PET-OMat-S (machine-learned potential) gives K3In2Br5 (I4/mmm) (-3.6% biaxial strain in the (100) plane) an energy relative to the unstrained structure of 8.586 meV/atom and an average of the two in-plane principal stresses (tension taken as positive) of -1.067 GPa.
WC gives tetragonal Ge1 Mn2 W1 (P4/mmm) (+1.5% biaxial strain in the (001) plane) a 589 nm reflectivity of 61.53 %, a 589 nm refractive index of 3.636, an optical constant k at λ = 589 nm of 4.039, a 193 nm refractive index of 1.516 and an optical constant k at λ = 193 nm of 2.832.
r2SCAN+rVV10 predicts that orthorhombic Sb₂O₃ (diantimony trioxide) (Pccn) has a calculated smallest valence-to-conduction band gap at the same k-point of 2.196 eV. Experiment gives Sb2O3 (Pccn) an optical gap of 3.32 eV (taking the transition as direct, at an unstated temperature, by diffuse reflectance, on a powder).
HSEsol gives BaZn2Si (Cmcm) a volume of 22.4 Å3/atom.
SCAN predicts that cubic Cu1 P1 Ru1 (F-43m) (on the lattice of RuPtP) has a mean density of states in a window of roughly ±0.2 eV centred on EF of 0.528 states/eV per atom and a mean carrier speed at the Fermi energy of 5.990 10⁵ m/s.
DFT-PBEsol gives tetragonal Al2 Cu1 Rh1 (P4/mmm) a C13 of 142.2 GPa, a C33 of 204.0 GPa, a C44 of 111.1 GPa, a Hill-averaged Poisson ratio of 0.307, a polycrystalline longitudinal sound velocity of 6.138 km s⁻¹ and a transverse sound velocity vt of the polycrystalline aggregate of 3.238 km s⁻¹.
DFT (LDA) predicts that tetragonal La1 Mn1 Si2 Ti1 (I-4m2) (on the lattice of LaMnTiGe2) has a mean density of states in a window of roughly ±0.2 eV centred on EF of 0.562 states/eV per atom, a spin polarisation in the vicinity of the Fermi level of -43.10 %, a maximum local spin moment of 1.711 μ_B, a MCA energy (positive for easy-axis anisotropy) of 0.017 meV/atom, a magnetocrystalline anisotropy energy density (positive for an easy axis) of 0.148 MJ/m³ and a mL (most magnetic element) of 0.038 μ_B.
GW (G₀W₀@r2SCAN) predicts that tetragonal Cd1 Pb6 S7 (I4/mmm) has a calculated E_gap of 1.15 eV.
DFT-PBEsol predicts that NbAu5 (Cmmm) (+1% biaxial strain in the (001) plane) has a mean density of states in a window of roughly ±0.2 eV centred on EF of 0.851 states/eV per atom, an energy relative to the unstrained structure of 0.804 meV/atom and an average of the two in-plane principal stresses (tension taken as positive) of 0.951 GPa.
evGW0@r2SCAN predicts that monoclinic Cu1 In1 S1 Se1 (Cc) has a calculated E_gap of 0.38 eV. As measured, Cu1 In1 S1 Se1 (alloy, I-42d) has a band gap of 1.2 eV.
DFT-PBEsol gives monoclinic Nb1 O4 Tl1 (P2/c) a calculated smallest valence-to-conduction band gap at the same k-point of 2.344 eV.
WC gives CuAl2-type iron distannide (-1.6% biaxial strain in the (001) plane) a volume of 17.8 Å3/atom. In the lab, unstrained FeSn2 (I4/mcm) shows a volume of 18.97 Å³/atom (diffraction).
r2SCAN+D3(BJ) predicts that monoclinic Nb1 Pt2 Se6 (C2/m) has a theoretical density of 7.859 g/cm³, a mean distance to the closest neighbouring atom of 2.529 angstrom, a lattice parameter a of 13.27 angstrom, a lattice parameter b of 3.667 angstrom, a lattice constant c of 8.613 angstrom and an angle between the a and c axes of the conventional cell of 105.3 deg.
HSE06+D3 gives HgP2 (P63/mmc) (+3% biaxial strain in the (0001) plane) a calculated smallest valence-to-conduction band gap at the same k-point of 0.993 eV, an energy relative to the unstrained structure of 15.95 meV/atom and an average of the two in-plane principal stresses (tension taken as positive) of 3.636 GPa.
SevenNet-l3i5 (machine-learned potential) predicts that hcp lanthanum metal (P6₃/mmc) has a bulk modulus K of 28 GPa. Experiment gives La (dhcp, P63/mmc) a bulk modulus of 24.3 GPa.
DFT (r2SCAN) gives hexagonal Ge2 Ru1 Sn3 Y3 (P-62m) (-1.5% uniaxial strain along [1-100]) a volume of 22.7 Å3/atom.
optB88-vdW gives cubic Ag1 Ru1 (Pm-3m) a mean density of states in a window of roughly ±0.2 eV centred on EF of 1.688 states/eV per atom and a mean carrier speed at the Fermi energy of 3.299 10⁵ m/s.
DFT-PBEsol predicts that HfWZr2Si4 (Pmm2) has a mean density of states in a window of roughly ±0.2 eV centred on EF of 0.511 states/eV per atom.
r2SCAN+SOC gives tetragonal Ag1 Au1 Cu2 (I-4m2) a formation energy of 0.02 eV/atom.
vdW-DF2 predicts that triclinic As3 Ge1 Hg2 P1 Sn1 (P1) (remark: doubtful: it includes the strain energy of another functional's geometry) has a formation energy of 0.22 eV/atom.
DFT (r2SCAN) gives rhombohedral Cr2 Nb5 (R-3m) a mean density of states in a window of roughly ±0.2 eV centred on EF of 1.024 states/eV per atom.
hybrid DFT (HSE06) predicts that orthorhombic O9 Ta3 Y1 (Pnma) (on the lattice of LaTa3O9) has a calculated E_gap of 4.24 eV.
hybrid DFT (HSE06) gives trigonal Al2 Au2 Ni2 Ta1 Zr1 (P3m1) a calculated E_gap of 0.00 eV.
rVV10 gives trigonal Mo1 Nb1 S8 W2 (P3m1) a mean density of states in a window of roughly ±0.4 eV centred on EF of 0.208 states/eV per atom.